First-principles data

PBEsol run on ZrN (space group Fm-3m), constrained to the TiN lattice (remark: without LO-TO splitting) finished: top zone-centre optical mode = 743 cm-1
PBE+D3(BJ) run on SnPI (space group P3m1) finished: theoretical density = 5.477 g/cm^3, mean NN distance = 2.781 Å, unit-cell edge length a = 3.964 Å, c = 6.163 Å, average nearest-neighbor distance at the 3-coordinate Sn site = 2.569 Å
MACE-MPA-0 (machine-learned potential) run on TaNb2VO10 (space group P-4), -1.2% biaxial strain parallel to (001) finished: volume per atom = 14.4 Å^3/atom
LAK run on Nb2CSi (space group Pmmn) finished: near-Fermi-level density of states (DOS, window half-width ≈ 0.2 eV) = 0.523 states/eV per atom
LDA run on BaSrHfTiO6 (space group Pmm2), biaxially strained by -4.5% in the (001) plane, cell otherwise fixed finished: mean NN distance = 2.030 Å, smallest first-neighbour distance of hafnium = 1.966 Å, distance from Hf to its farthest first-shell neighbor = 2.071 Å
PBE+D3(BJ) run on ordered W0.25Mo0.75S2 (space group P-6m2), -0.75% uniaxial strain parallel to [11-20] finished: volume per atom = 17.2 Å^3/atom
PBE+D3(BJ) run on Mo2SSe2Te (space group P3m1), biaxially strained by +1.6% in the (0001) plane, cell otherwise fixed finished: mean NN distance = 2.534 Å, smallest first-neighbour distance of molybdenum = 2.440 Å, distance from Mo to its farthest first-shell neighbor = 2.705 Å
PBEsol run on CuGaOSe (space group P3m1), constrained to the CuGaOTe lattice finished: calculated band-gap energy = 0.00 eV
PET-OMat-S (machine-learned potential) run on Ag2Cu2In3Sn (space group Pmm2) finished: bulk modulus = 56 GPa
PET-OMat-S (machine-learned potential) run on CoPtPd2Si4 (space group Pm) finished: VRH shear modulus G = 65.84 GPa, E_VRH = 173.6 GPa, Poisson's ratio ν_H in the Hill approximation = 0.319, polycrystalline longitudinal sound velocity = 5.420 km s⁻¹, S-wave velocity of the polycrystalline material = 2.796 km s⁻¹, Debye temperature from elastic constants = 384.2 K
SevenNet-l3i5 (machine-learned potential) run on Li2SrTa2O7 (space group I4/mmm), +2.4% biaxial strain parallel to (001) finished: volume per atom = 12.5 Å^3/atom [expt.: unstrained Li2SrTa2O7 (I4/mmm): volume 11.83 Å³/atom (diffraction)]
PBE run on W3Ge2Si4 (space group C2/m), [001]–[010] shear strain: +1.5% finished: near-Fermi-level density of states (DOS, window half-width ≈ 0.2 eV) = 0.128 states/eV per atom